Net moment: calculated and measured

GdNi3 (R-3m). Calculations give 1.695 μB/atom with DFT (PBE) and 1.635 μB/atom with r2SCAN meta-GGA. Measurements give 1.637 μB (saturation moment per atom), 1.64 μB (saturation moment per atom, probably not fully saturated) and 1.655 μB (saturation moment per atom, polycrystal, 2 K, SQUID hysteresis loops).

MnSb (P63/mmc). Calculations give 1.495 μB/atom with DFT (PBE), 1.589 μB/atom with RPBE, 1.672 μB/atom with r2SCAN meta-GGA, 1.428 μB/atom with DFT (PBEsol) and 1.304 μB/atom with DFT-LDA. Measurements give 1.75 μB (saturation moment per atom, 0 K), 1.76 μB (saturation moment per atom, extrapolated to 0 K) and 1.8 μB/atom.

spinel Mn2TiO4 (Fd-3m). Calculations give 0 μB/atom with r2SCAN+U. Experiment gives 0.0643 μB (saturation moment per atom, spinel) and 0.071 μB (saturation moment per atom, spinel, 4.2 K, saturation).

Mn2VAl (Fm-3m). Calculations give 1.045 μB/atom with r2SCAN meta-GGA. Measurements give 0.485 μB (saturation moment per atom, full Heusler, 5 K, magnetisation), 0.475 μB (saturation moment per atom, 4.2 K, magnetisation), 0.5 μB (saturation moment per atom, L2_1 Heusler) and 0.455 μB (saturation moment per atom, L2_1).